Simulation summary

[PET-OMat-S (machine-learned potential)] Ca₂BaS₃ (P-3m1) (remark: without LO-TO splitting): highest optical phonon frequency at Γ = 290 1/cm
[DFT (PBEsol)] TaVO5 (I4mm): wavenumber of the lowest-lying optical phonon at the Brillouin zone centre (negative if imaginary) = -369.7 1/cm
[DFT (LDA)] BN (Fm-3m): cell volume per atom = 5.2 Å³/atom; vs observed: BN (F-43m): volume 5.91 Å³/atom (diffraction)
[PBE+D3(BJ)] ordered SnS₁.₅Se₀.₅ (P2/m): cell volume per atom = 23.2 Å³/atom
[DFT (PBE)] Pt₂Ir (Immm), biaxially strained by +2% in the (001) plane: lattice parameter a = 2.855 Å, b-axis lattice constant = 3.992 Å, c lattice constant = 8.194 Å, theoretical density = 20.71 g cm⁻³, avg. NN distance r_NN = 2.720 Å, minimum first-shell coordination distance d_min of Ir = 2.742 Å
[DFT (PBE)] InTaO₂ (P-6m2): C33 = 194.1 GPa, C44 = 22.38 GPa, direction-averaged Drude plasma frequency = 4.506 eV, in-plane Drude plasma frequency = 5.426 eV, c-axis Drude plasma frequency = 1.418 eV, (ρλ)_avg over directions = 15.82 10⁻¹⁶ Ω m²
[DFT (PBEsol)] CuPt-ordered InGaP2 (R3m), +3% biaxial strain in the (0001) plane, other dimensions held: wavenumber of the lowest-lying optical phonon at the Brillouin zone centre (negative if imaginary) = 65.55 1/cm
[DFT (PBE)] HgCdSeTe (R3m): formation energy = -0.36 eV/atom
[DFT (PBEsol)] TiBaO₃ (P6₃/mmc), same cell size and shape as BaMnO₃: avg. NN distance r_NN = 2.120 Å, mean distance d_avg of the 6 nearest atoms from the Ti site = 1.942 Å
[PET-OMat-S+D3(BJ) (machine-learned potential)] cassiterite (SnO₂), ε_biax = +3.6% in the (001) plane, all other strains zero: E(ε) − E(0) = 32.58 meV/atom, mean biaxial stress (tension positive) = 10.46 GPa
[revTPSS] ZrHfSe₂Te₂ (P2/m), -1.2% [001] uniaxial strain: density of states within about 0.2 eV of the Fermi energy = 0.148 states/eV per atom
[DFT (PBE)] Si₃C (P3m1), under 4.5 GPa: density of states within about 0.4 eV of the Fermi energy = 0.270 states/eV per atom
[rigid-ion Morse (force field)] Cr₂ZnO₄ (I4₁/amd), biaxially strained by +1.5% in the (001) plane (remark: doubtful): E(ε) − E(0) = 3.517 meV/atom, mean biaxial stress (tension positive) = 3.546 GPa
[DFT (PBE)] Mg2C2O3Se3 (C2): theoretical lowest direct bandgap = 2.260 eV
[PET-OMat-S (machine-learned potential)] TaW7 (P2/m), -0.75% uniaxial strain along [001]: E(ε) − E(0) = 0.961 meV/atom, axial stress under uniaxial loading (tensile positive) = -2.523 GPa
[DFT (r2SCAN)] hcp Mg (P6₃/mmc) (remark: doubtful): Fermi velocity averaged over the Fermi surface = 10.47 10⁵ m/s